First-principles data

compound & space group & method & K$_{0}$ [GPa] & expt. \\
\hline
Sc$_{3}$C$_{2}$I & #164 & GGA-PBEsol & 102 & - \\
MgCd$_{2}$HgTe$_{4}$ & #6 & SevenNet-0+D3(BJ) (machine-learned potential) & 38 & - \\
AlInO$_{3}$ & #161 & GGA-PBEsol & 181 & - \\
fcc Ag & - & r²SCAN & 104 & bulk modulus 103 GPa (isotropic) \\
fcc Ni & - & GGA-PBE & 196 & bulk modulus 186 GPa \\
KHfAsCl$_{2}$ & #187 & PET-OMat-S (machine-learned potential) & 37 & - \\
In$_{3}$P$_{2}$As & #156 & PET-OMat-S (machine-learned potential) & 54 & - \\
Sn2CGe & R3m & PET-OMat-S (machine-learned potential) & 62 & - \\